DFT-r2SCAN gives β-WB (No. 63) an average volume per atom of 10.3 Å3/atom. Experiment gives WB (I41/amd) a volume of 10.27 Å³/atom (diffraction).
DFT-PBEsol predicts that Th5O8Te2 (I4/mmm) has an average volume per atom of 17.2 Å3/atom.
DFT-r2SCAN predicts that InScCsF7 (No. 51) has an average volume per atom of 15.4 Å3/atom.
r²SCAN+rVV10 gives PbCsBr3 (No. 148) an average volume per atom of 42.1 Å3/atom. In the lab, PbCsBr3 (Pnma) shows a volume of 39.83 Å³/atom (diffraction).
DFT-r2SCAN predicts that GdOSe (No. 139) has an average volume per atom of 19.9 Å3/atom.
DFT-r2SCAN predicts that beta-WSnO4 has an average volume per atom of 16.7 Å3/atom. Measurements on WSnO4 (Pnna) find a volume of 13.65 Å³/atom (diffraction).
DFT-r2SCAN predicts that RuNbSb half-Heusler has an average volume per atom of 19.5 Å3/atom.
r²SCAN+rVV10 predicts that Ta4N5 (No. 87) has an average volume per atom of 11.1 Å3/atom.
DFT-r2SCAN predicts that Cu4IrLa (No. 65) has an average volume per atom of 15.6 Å3/atom.
DFT-PBEsol predicts that SmNi2Si2 (I4/mmm) has an average volume per atom of 15.0 Å3/atom. In experiments on it, the volume is 15.30 Å³/atom (diffraction).
rev-vdW-DF2 predicts that PtPb7I16 (No. 2) has an average volume per atom of 41.9 Å3/atom.
DFT-r2SCAN predicts that LaBaGe (No. 62) has an average volume per atom of 34.4 Å3/atom.
r²SCAN+rVV10 gives RuTeS (No. 198) an average volume per atom of 18.3 Å3/atom.
DFT-r2SCAN predicts that BeN2H4 (No. 122) has an average volume per atom of 7.1 Å3/atom.
DFT-r2SCAN gives brannerite-type V2ZnO6 an average volume per atom of 11.1 Å3/atom. As measured, V2ZnO6 (C2) has a volume of 11.07 Å³/atom (diffraction).
r²SCAN+rVV10 predicts that orthorhombic InS (No. 58) has an average volume per atom of 23.7 Å3/atom. As measured, it has a volume of 23.29 Å³/atom (diffraction).
DFT-r2SCAN gives Ga3Pd2Ce (No. 191) an average volume per atom of 17.9 Å3/atom. In experiments on Ga3Pd2Ce (P6/mmm), the volume is 17.88 Å³/atom (diffraction).
DFT-r2SCAN gives Ba2CdAs2 (Ibam) an average volume per atom of 32.9 Å3/atom. In the lab, Ba2CdAs2 (Cmc21) shows a volume of 32.18 Å³/atom (150 K, diffraction).
DFT-r2SCAN predicts that PtRhF5 (C2/c) has an average volume per atom of 14.5 Å3/atom.
DFT-r2SCAN gives InNaO2 (No. 166) an average volume per atom of 12.4 Å3/atom.
r²SCAN+rVV10 gives fluorite-type In2Au an average volume per atom of 23.2 Å3/atom. Measurements on it find a volume of 22.91 Å³/atom (diffraction).
DFT-r2SCAN predicts that PtZnF6 (No. 148) has an average volume per atom of 12.3 Å3/atom. In experiments on it, the volume is 12.37 Å³/atom (diffraction).
DFT-r2SCAN predicts that Au3Sc4BaSb (No. 129) has an average volume per atom of 24.3 Å3/atom.
DFT-r2SCAN gives Co2Pr2B2Cl (No. 139) an average volume per atom of 16.5 Å3/atom.
r²SCAN+D4 predicts that ScOI (No. 12) has an average volume per atom of 22.5 Å3/atom.
r²SCAN+rVV10 predicts that Na5CaDy3Cl16 (P2) has an average volume per atom of 27.6 Å3/atom.
DFT-r2SCAN gives LiKO (No. 64) an average volume per atom of 15.9 Å3/atom.
DFT-r2SCAN gives AlOs2DyC (No. 63) an average volume per atom of 15.7 Å3/atom.
DFT-r2SCAN gives GaLiSi2N4 (No. 82) an average volume per atom of 9.8 Å3/atom.
r²SCAN+rVV10 predicts that BeHfK3P3 (No. 31) (ISPIN = 1) has an average volume per atom of 25.1 Å3/atom.
r²SCAN+rVV10 predicts that YNa3Br6 (No. 163) has an average volume per atom of 30.4 Å3/atom.
DFT-PBE predicts that IrIn2 (Fm-3m) has an average volume per atom of 22.0 Å3/atom.